Computed values

With r²SCAN+rVV10, we obtain for hcp argon (space group #194) a volume of 34.4 Å³ per atom.
Calculations on C18H14N2S4 (space group P21/c) (-1% biaxial strain in the (100) plane) with HSE06+D3(BJ) yield a volume of 10.9 Å³ per atom. As measured, unstrained C18H14N2S4 (P21/c) has a volume of 11.28 Å³/atom (295 K, diffraction).
Calculations on TaNb₂Ni₂Al₇ (space group #8) (+3% uniaxial strain along [010]) with DFT-r2SCAN yield a volume of 15.2 Å³ per atom.
With rSCAN, we obtain for B2 ScRu a volume of 16.3 Å³ per atom. Experimentally, it has a volume of 16.43 Å³/atom (diffraction).